Calculated properties

Crystal  Symmetry  Theory  Result  measured
Ca$_{11}$N$_{8}$  P-1, no. 2  r²SCAN  calculated min. direct gap 0.29 eV  -
β-manganous sulfide  -  r²SCAN  volume 21.3 A^3/atom  volume 21.95 Å³/atom (diffraction)